Simulation summary

## BaAg2S2 (space group No. 139)
HSE results
volume: 23 Å³ per atom
expt.: BaAg2S2 (P-3m1): volume 23.97 Å³/atom (diffraction)